Simulation summary

| Compound | Space group | System | Theory | Remark | Result | lab value |
|---|---|---|---|---|---|---|
| In2GaPSb2 | P3m1 | - | r2SCAN | - | atomic volume 30 A^3/atom | - |
| NbPo2H | R3m | - | PBEsol | - | electron effective mass m* 0.39 mₑ | - |
| HfMnMgSe4 | Imma | neutral vacant hafnium site (VHf), 28-atom cell | HISS | - | M_tot per cell 0.564 Bohr magnetons; largest on-site spin moment 4.299 Bohr magnetons | - |
| Sn3SiO8 | Immm | neutral O interstitial, 36-atom cell | HSE06 | - | calculated largest eigenvalue gap in the neighborhood of the Fermi level 3.509 eV; calculated energy gap between occupied and unoccupied states 3.509 eV | - |
| Ga4Co2RuY | R-3m | - | LDA | - | near-Fermi-level density of states (DOS, window half-width ≈ 0.2 eV) 0.546 states/eV per atom | - |
| Al2RhRu(110) surface | Fm-3m | 6.3 Å film | HSE06 | doubtful | near-Fermi-level density of states (DOS, window half-width ≈ 0.2 eV) 0.368 states/eV per atom | - |
| RuPu(110) surface | Pm-3m | 4.7 Å film | mBEEF | doubtful | near-Fermi-level density of states (DOS, window half-width ≈ 0.2 eV) 2.535 states/eV per atom; spin polarization near the Fermi level 71.48 %; largest on-site spin moment 5.254 Bohr magnetons | - |
| CrCoAs2(100) surface | Pmn2_1 | 5.2 Å film | PBEsol+DMFT | - | largest long-lived d-shell local moment in the paramagnetic state 3.845 Bohr magnetons; largest instantaneous d-electron local moment 4.012 Bohr magnetons | - |
| Ti6CN2O3(100) surface | C2/m | 12.8 Å film | HSE12 | doubtful: it includes the strain energy of another functional's geometry | surface formation energy 1.5 J/m² | - |
| rhombohedral BaTiO3 | R3m | - | PBEsol | - | a 5.635 Å; cell length c 6.923 Å | a = 5.656, c = 6.953 Å (diffraction) |
| Ba4S3O | P-43m | - | HSE06 | - | excess enthalpy over a mechanical mixture of F-43m BaO and F-43m BaS 32.07 meV/atom | - |
| Hf3Si2 | P4/mbm | silicon-site lead (PbSi), 1 in 12 | r2SCAN | - | a 7.064 Å; cell length c 3.680 Å; doped-site bond distance d_avg, averaged over the 9 nearest neighbours 2.862 Å; relative change in volume per atom 2.370 % | - |